DFT results

monoclinic ordered FeAl₁.₅Ga₀.₅ (C2), biaxially strained by +0.5% in the (001) plane by HSE06 hybrid DFT => calculated bandgap 0.70 eV
orthorhombic In₂GaBP₄ (Pmm2), constrained to the In₂GaBAs₄ lattice by HSE06 hybrid DFT => calculated bandgap 0.99 eV
monoclinic ordered Cs₁.₅K₀.₅LiP (Pm) by DD-RSH-CAM => calculated bandgap 2.00 eV
Rb2BaCd2O4 (C2/m), on the lattice of Cs2BaCd2O4 by DFT (PBEsol) => calculated bandgap 1.38 eV
trigonal HfV₂S₄Se₂ (P3̄m1), constrained to the TiV₂S₄Se₂ lattice by r2SCAN+rVV10 => calculated bandgap 0.00 eV
Sb2Se2Te (C2/m) by rVV10 (remark: doubtful: the gap is so narrow that the bands may be crossed or inverted) => calculated bandgap 0.14 eV
MgLa2SiO6 (R-3) by LDA (VWN) => calculated bandgap 3.85 eV
ZnV2O6 (Amm2), at 4 GPa by HSEsol => calculated bandgap 3.17 eV; vs measured: ZnV2O6 (C2/m) at ambient pressure: band gap = 2.09 eV (powder, diffuse reflectance)
Hf2ZrSSe5 (Cm), -2% biaxial strain in the (001) plane by r2SCAN+D3(BJ) => calculated bandgap 0.55 eV
trigonal SnBi₄S₇ (P3̄m1), +2.4% uniaxial deformation along [112̄0] by HSE06 hybrid DFT => calculated bandgap 0.97 eV
BAl2As2Sb (Pm) by HSE06 hybrid DFT => calculated bandgap 1.48 eV
LaYIn2S6 (Pmn21) by r2SCAN meta-GGA => calculated bandgap 2.01 eV
Cs2TlCl3 (Immm), +0.75% biaxial strain in the (001) plane by DFT (PBEsol) => calculated bandgap 3.87 eV
wurtzite indium phosphide (P6₃mc) by HSE06 hybrid DFT => calculated bandgap 1.45 eV; vs measured: InP (P63mc): band gap = 1.42 eV (nanostructure, 300 K, photoluminescence)
orthorhombic Cs₃NbO₂S₂ (Imm2) by PBE0-1/3 => calculated bandgap 5.31 eV
tetragonal CaCdSe₂ (P4/mmm) by HSE06 hybrid DFT (remark: doubtful) => calculated bandgap 0.35 eV
cubic CoMn₇ (Fm3̄m), constrained to the CoNi₇ lattice by HSE12 => calculated bandgap 0.00 eV
monoclinic BaWO₄ (barium tungstate) (P2₁/m) by DFT (PBEsol) => calculated bandgap 2.41 eV
BaCa2S3 (Immm) by HSE06 hybrid DFT => calculated bandgap 3.23 eV
tetragonal Ba₃NiO₄ (I4/mmm) by GW (G₀W₀@r2SCAN) => calculated bandgap 2.49 eV
rutile SnO2 (P42/mnm), +1.2% uniaxial strain along [001] by DFT (PBEsol) => calculated bandgap 0.75 eV; vs measured: unstrained SnO2 (rutile, P42/mnm): band gap = 3.7 eV (0 K)
triclinic SbTeS₂ (P1), constrained to the AsTeS₂ lattice by HISS => calculated bandgap 1.24 eV
monoclinic SnPdTe₃S (Cm) by BEEF-vdW => calculated bandgap 0.00 eV
rhombohedral Cs₂Ge₂O₃ (R3̄m) by HSE06 hybrid DFT => calculated bandgap 1.81 eV
orthorhombic TiV₂TaC₄ (Pmm2) by HSE06 hybrid DFT => calculated bandgap 0.00 eV
monoclinic ScClI₂ (C2/m) by DFT-LDA => calculated bandgap 1.75 eV
hexagonal TiNi₂Si (P6₃/mmc) by HISS => calculated bandgap 0.00 eV
orthorhombic In₂AlBAs₄ (Amm2), ε_biax = +2.25% in the (001) plane, all other strains zero by r2SCAN+rVV10 => calculated bandgap 0.00 eV
trigonal Al₂BAs₃ (P3m1), 3 GPa by HSE06 hybrid DFT => calculated bandgap 1.34 eV
orthorhombic TiMoRu₂ (Cmcm) by DFT-LDA => calculated bandgap 0.00 eV
HfTiSe2Te2 (P3m1), +2% biaxial strain in the (0001) plane, other dimensions held by PBEsol+DMFT => calculated bandgap 0.00 eV
triclinic Mg₅CdS₂Se₄ (P1) by optB88-vdW => calculated bandgap 2.37 eV